Simulation summary

We ran HSE06@PBE on GaAl2P3 [Imm2] and found that its computed band gap is 2.28 eV.
We ran PBE on an ordered Cd0.5Zn0.5Te(11-20) slab [P3m1] (4.5 Å thick) and found that its mean distance to the nearest neighbour is 2.641 Å, its distance between the film's outermost nuclei is 2.917 Å and its shortest distance between two atoms is 2.593 Å.
We ran SCAN on an InGa2As3(010) slab [Imm2] (12.5 Å thick) and found that its electron affinity is 4.11 eV.
When Bi_{Sn} in TiSnSe4 [P2/m] (1 of 4 replaced) is calculated with rev-vdW-DF2 (remark: doubtful: it includes the strain energy of another functional's geometry), the substitution energy is 0.34 eV.
We ran PBEsol on thortveitite (Sc2Si2O7) [C2/m] and found that its volume is 11.5 Å³ per atom. As measured, Sc2Si2O7 (C2/m) has a volume of 11.47 Å³/atom (diffraction).
When V_{Si} (q = 0) (next to 4 Co) in Co2NiSi6 [P-3m1] (36-atom cell, chemical potentials of the pure elements) is calculated with PBEsol, the formation energy is 2.79 eV.
When Se substituting for As in Ga4P3As [R-3m] (1 in 4) is calculated with PBE, the substitution energy is 0.34 eV.
We ran AM05 on RbNaHI [P4mm] and found that its formation energy is -0.88 eV per atom.
We ran PBE on a wurtzite GaP(11-20) slab [P63mc] (7.6 Å thick) and found that its surface energy is 0.64 J/m². Measurements on GaP (F-43m) find a surface energy of 2 J/m² (single crystal, (111) face, indentation bend fracture).
We ran PBE on S_{Au} (q = 0) (site 1 of 2) in Au2SnS3 [Cc] (36-atom cell, chemical potentials of the pure elements) and found that its formation energy is 1.37 eV.
When CsRbSCl6 [F-43m] is calculated with HSE06@PBE, the computed widest gap near the Fermi level is 3.104 eV and the computed gap between filled and empty levels is 3.104 eV.
When V_{Ag} (q = 0) in AgCuAl [Imm2] (27-atom simulation cell) is calculated with PBEsol, the density of states within about 0.4 eV of the Fermi level is 0.250 states/eV per atom.
When half-Heusler MnNiAs is calculated with PBE, the formation energy is -0.23 eV per atom.
We ran PBEsol on V_{Au} (q = 0) (site 3 of 3) in AgCuAu3Sn3 [Pm] (32-atom simulation cell) and found that its density of states within about 0.4 eV of the Fermi level is 0.433 states/eV per atom.
When a (010)-oriented film of Sc2In3AlN6 (about 10 Å thick, orientation given in the ordered crystal's axes, with antimony in place of the outermost nitrogen) is calculated with PBEsol, the work function is 4.75 eV.
We ran PBE on Sc2AlInN4 [Pmmm] and found that its hole mass (harmonic mean over directions) is 0.395 m_e, its shear modulus (Hill average) is 136.0 GPa, its Young's modulus (Hill average) is 329.7 GPa, its highest zone-centre vibration of the computed cell is 633.3 cm⁻¹, its Poisson's ratio (Hill average) is 0.212 and its longitudinal speed of sound in a polycrystal is 8.387 km/s.
When a TiGe2O6(001) slab [C2] (11.6 Å thick) is calculated with LDA (remark: doubtful: it includes the strain energy of another functional's geometry), the surface energy is 0.78 J/m².
When Si7Ge [P-43m] is calculated with PBEsol, the density is 2.734 g/cm³, the mean distance to the nearest neighbour is 2.364 Å, the lattice constant a is 5.468 Å, the mean distance from Ge to its 4 nearest neighbours is 2.395 Å and the mean distance from Si to its 4 nearest neighbours is 2.364 Å.
When Hf2TiC3 [P-3m1] is calculated with PBE, the density of states within about 0.2 eV of the Fermi level is 0.146 states/eV per atom, the shear modulus (Hill average) is 177.0 GPa, the Young's modulus (Hill average) is 426.1 GPa, the elastic constant C11 is 472.3 GPa, the elastic constant C12 is 120.0 GPa and the elastic constant C13 is 128.1 GPa.
When CsKSnCl6 [F-43m] is calculated with PBE, the lattice constant a is 10.49 Å, the density is 2.896 g/cm³, the mean distance to the nearest neighbour is 2.751 Å and the shortest distance between two atoms is 2.476 Å.
When a (10-10)-oriented film of Ru (about 7 Å thick, with iridium in place of the outermost ruthenium) is calculated with revPBE, the density of states within about 0.2 eV of the Fermi level is 1.029 states/eV per atom.
When an In2AlSb2As(100) slab [Imm2] (8.8 Å thick) is calculated with r2SCAN+D3(BJ), the ionization energy is 4.94 eV.
When a ThCr2Si2-type LaPd2As2(100) slab (8.5 Å thick) is calculated with PBE, the work function is 3.77 eV.
We ran PET-MAD-S 1.6 (machine-learned potential) on NbAsP [Cm] and found that its volume is 17.2 Å³ per atom.
When the (11-20) surface of AlB2-type CrB2 [P6/mmm] (7.4 Å film) is calculated with r2SCAN, the density of states within about 0.2 eV of the Fermi level is 0.457 states/eV per atom, the spin polarisation near the Fermi level is 41.55 % and the largest spin moment on one atom is 1.680 μB.
We ran HSE06@PBE on InGaAlAs3 [P3m1] and found that its computed smallest direct gap is 0.868 eV.
We ran GFN1-xTB (tight binding) on ordered Mo0.5W0.5Se3 [P4cc] and found that its electron effective mass is 1.24 electron masses.
When I_{Se} (next to 2 Sn and 1 Ti) in a sheet of ZrTiSnSe6 (x_I = 16.7%) is calculated with r2SCAN, the density of states within about 0.4 eV of the Fermi level is 0.248 states/eV per atom.
We ran PBEsol on Sb_{Se} in Sn3SeTe2 [P-3m1] (in-plane biaxial strain of -0.75%, (0001) orientation (pseudocubic {111}), 1-in-4 substitution) and found that its substitution energy is 0.99 eV.
When Mg2SnSiN4 [I-4] is calculated with PET-OMat-S+D3(BJ) (machine-learned potential), the shear modulus (Hill average) is 76.61 GPa, the Young's modulus (Hill average) is 196.2 GPa, the elastic constant C11 is 227.7 GPa, the elastic constant C12 is 100.6 GPa, the elastic constant C13 is 126.9 GPa and the elastic constant C33 is 180.3 GPa.
We ran PBE on a Li2AgAlN2(100) slab [Pmn21] (4.8 Å thick) (remark: doubtful: the cells may differ in a second way, such as a distortion that only some of them made, so their differences needn't come from the stated change) and found that its ionization energy is 3.53 eV.
When SnSi5Ge6 [P3m1] is calculated with PET-OMat-S (machine-learned potential), the elastic constant C44 is 39.92 GPa, the Poisson's ratio (Hill average) is 0.220 and the Vickers hardness (empirical estimate) is 6.833 GPa.